{"formula": "ScBi2FeO6", "sg": "R3", "case": "(0001) plane strained biaxially by -2.4%", "xc": "DFT-PBEsol", "V/N [Å³/atom]": 12.6}
{"formula": "β-WB", "sg": "Cmcm", "case": "[001] axis strained uniaxially by +1.5%", "xc": "MACE-MPA-0 (machine-learned potential)", "V/N [Å³/atom]": 10.5, "experiment": "unstrained WB (I41/amd): volume = 10.27 Å³/atom (diffraction)"}
{"formula": "Sn4C3Ge", "sg": "P3m1", "xc": "rev-vdW-DF2", "V/N [Å³/atom]": 19.0}
{"formula": "Pt3In5Al", "sg": "P3m1", "case": "[0001] axis strained uniaxially by -1.5%", "xc": "MACE-MPA-0 (machine-learned potential)", "V/N [Å³/atom]": 21.8}
{"formula": "Ta2O5", "sg": "Pmmn", "case": "(001) plane strained biaxially by +2.4%", "xc": "DFT-PBEsol", "V/N [Å³/atom]": 14.5, "experiment": "unstrained Ta2O5 (Pmmm): volume = 12.73 Å³/atom (diffraction)"}
{"formula": "RuCo2", "sg": "Amm2", "xc": "DFT (LDA)", "V/N [Å³/atom]": 11.0}
{"formula": "half-Heusler TiCoSb", "sg": "F-43m", "case": "(111) plane strained biaxially by -1%", "xc": "LAK", "V/N [Å³/atom]": 17.1}
{"formula": "TaCrP8", "sg": "C2", "case": "(001) plane strained biaxially by -1%", "xc": "PET-OMat-S (machine-learned potential)", "V/N [Å³/atom]": 15.8}
{"formula": "Cd2ZnCl6", "sg": "C2/m", "case": "(010) plane strained biaxially by +0.8%", "xc": "PBE+D3(BJ)", "V/N [Å³/atom]": 24.1}
{"formula": "SrPbTi2O6", "sg": "P4/mmm", "case": "(001) plane strained biaxially by +1.5%", "xc": "PET-MAD-S 1.6 (machine-learned potential)", "V/N [Å³/atom]": 12.3}
{"formula": "TaVO5", "sg": "Pm", "xc": "DFT-r2SCAN", "V/N [Å³/atom]": 12.4, "experiment": "TaVO5 (Pnma): volume = 16.19 Å³/atom (diffraction)"}
{"formula": "HfGa", "sg": "P-6m2", "xc": "LAK", "V/N [Å³/atom]": 20.1, "experiment": "HfGa (Pbcm): volume = 18.35 Å³/atom (diffraction)"}
{"formula": "W3Mo", "sg": "P2/m", "case": "(100) plane strained biaxially by -2.4%", "xc": "PET-OMAD-S (machine-learned potential)", "V/N [Å³/atom]": 15.3}
{"formula": "LaIn3", "sg": "Pm-3m", "xc": "DFT-PBE", "V/N [Å³/atom]": 27.8}
{"formula": "Hf5N5O2", "sg": "C2/m", "case": "(001) plane strained biaxially by +1.6%", "xc": "PET-OMat-S (machine-learned potential)", "V/N [Å³/atom]": 11.9}
{"formula": "SnGe3Se3Te", "sg": "Pm", "xc": "DFT (LDA)", "V/N [Å³/atom]": 23.9}
{"formula": "LaTi3Si4", "sg": "Pm", "case": "-2.4% biaxial strain in the (010) plane", "xc": "MACE-MPA-0 (machine-learned potential)", "V/N [Å³/atom]": 17.2}
{"formula": "PdS", "sg": "P42/mmc", "xc": "DFT-PBEsol", "V/N [Å³/atom]": 18.4, "experiment": "PdS (P42/m): volume = 17.07 Å³/atom (diffraction)"}
{"formula": "In4TeSeS2", "sg": "P3m1", "xc": "SevenNet-l3i5+D3(BJ) (machine-learned potential)", "V/N [Å³/atom]": 29.5}
{"formula": "MgBeS4", "sg": "P21/c", "xc": "DFT-PBE", "V/N [Å³/atom]": 16.6}
{"formula": "Hf3As2S3", "sg": "P-62m", "xc": "DFT-PBE", "V/N [Å³/atom]": 20.6}
{"formula": "pyrite-type CdSe2", "xc": "DFT-PBEsol", "V/N [Å³/atom]": 24.1}
{"formula": "Cs2PdI6", "sg": "I4/mmm", "xc": "WC", "V/N [Å³/atom]": 39.1}
{"formula": "CrSi2", "sg": "P6422", "xc": "MACE-MPA-0 (machine-learned potential)", "V/N [Å³/atom]": 11.9, "experiment": "volume = 12.02 Å³/atom (diffraction)"}